Computed values

Formula, Symmetry, Case, expt., Functional, Result
PtZrSSe3, Cm, -, -, HSE06+D3, "computed direct gap E_g,dir 1.334 eV; direction-averaged hole mass m_h (harmonic mean) 0.644 m₀"
Zn2Cd3MgS6, P31m, -, -, HSE06 hybrid DFT, "computed direct gap E_g,dir 2.724 eV"
CoCaLiH6(110) surface, F-43m, 9.4 Å film, -, HSEsol, "computed direct gap E_g,dir 4.242 eV"
GaIn2As3, Cmc21, -, -, GW (G0W0@r2SCAN), "computed direct gap E_g,dir 0.602 eV"
ZnHg2S3(010) surface, Cmc21, 10.5 Å film, -, HSEsol, "computed direct gap E_g,dir 1.715 eV"
ScRbO2, I-42d, -, -, DFT-LDA, "computed direct gap E_g,dir 3.362 eV"
PdNaKSe2, Cmc21, -, -, r2SCAN meta-GGA, "computed direct gap E_g,dir 1.597 eV"
InScN2, Pmc21, "(010) surface, 12.2 Å film", -, DFT (PBEsol), "computed direct gap E_g,dir 1.655 eV"
Al2GaAsSb2, I-4m2, -, -, HSE06 hybrid DFT, "computed direct gap E_g,dir 1.079 eV"
LaZnPS, R-3m, -, -, HISS, "computed direct gap E_g,dir 1.234 eV; direction-averaged hole mass m_h (harmonic mean) 0.420 m₀"
Ga2NP, Pmc21, -, -, HISS, "computed direct gap E_g,dir 1.527 eV"
CaZnGe, P63/mmc, "(11-20) surface, 4.2 Å film", -, HSE06 hybrid DFT, "computed direct gap E_g,dir 0.266 eV"
AlYCO(11-20) surface, R-3m, 5.2 Å film, -, HSE06 hybrid DFT, "computed direct gap E_g,dir 1.011 eV"
AgLaSrSe3(001) surface, P21/m, 9.7 Å film, -, HSE06 hybrid DFT, "computed direct gap E_g,dir 2.104 eV"
M-TaYO4(110) surface, C2/c, 4.7 Å film, "bulk TaYO4 (C2/c): optical gap 5.0 eV (single crystal, absorption edge from Tauc plots of polarized transmittance)", HSE06 hybrid DFT, "computed direct gap E_g,dir 5.797 eV"
GaAl3BAs5, Imm2, "(100) surface, 3.9 Å film", -, HSE12s, "computed direct gap E_g,dir 2.052 eV"
MgO(11-20) surface, P63mc, 8.1 Å film, "bulk MgO (rocksalt, Fm-3m): band gap 7.5 eV (direct)", HSE03, "computed direct gap E_g,dir 4.207 eV"
GaAgSTe(010) surface, Cc, 4.2 Å film, -, HISS, "computed direct gap E_g,dir 3.417 eV"
CaKBrI2(010) surface, P21/m, 9.2 Å film, -, r2SCAN meta-GGA, "computed direct gap E_g,dir 4.529 eV"
GaInSe3, P21/m, "2D sheet, 3 layers", -, DFT-LDA, "computed direct gap E_g,dir 1.029 eV"
KNa2P, Pmmn, "(010) surface, 12.8 Å film", -, HSE06 hybrid DFT, "computed direct gap E_g,dir 0.914 eV"
Ga6P2As3Sb(010) surface, Cm, 12.0 Å film, -, r2SCAN meta-GGA, "computed direct gap E_g,dir 1.524 eV"
Cs3ClBr2(10-10) surface, P-3m1, 13.0 Å film, -, HSE06 hybrid DFT, "computed direct gap E_g,dir 4.065 eV"
Cs2GeBr6(110) surface, Fm-3m, 15.1 Å film, -, r2SCAN meta-GGA, "computed direct gap E_g,dir 1.298 eV"
Al2InPSb2(11-20) surface, P3m1, 6.4 Å film, -, DFT-LDA, "computed direct gap E_g,dir 0.234 eV"
CsAu2P, Cmcm, "(010) surface, 14.4 Å film", -, HSE06 hybrid DFT, "computed direct gap E_g,dir 1.671 eV"
AlCl3, R-3, "2D sheet, 3 layers", -, HLE17, "computed direct gap E_g,dir 6.356 eV"
CuKO2(100) surface, Cmcm, 11.2 Å film, -, r2SCAN meta-GGA, "computed direct gap E_g,dir 0.945 eV"
Ag2TeI4(100) surface, I4/m, 16.0 Å film, -, HSE06 hybrid DFT, "computed direct gap E_g,dir 2.021 eV"
RuSeTe(001) surface, P213, 6.2 Å film, -, HSE06 hybrid DFT, "computed direct gap E_g,dir 1.579 eV"
Cs2LiIrBr6, P-3m1, "(11-20) surface, 11.2 Å film", -, HISS, "computed direct gap E_g,dir 3.629 eV"
RbAgF2, R-3m, -, -, PBEsol+D3, "computed direct gap E_g,dir 3.493 eV"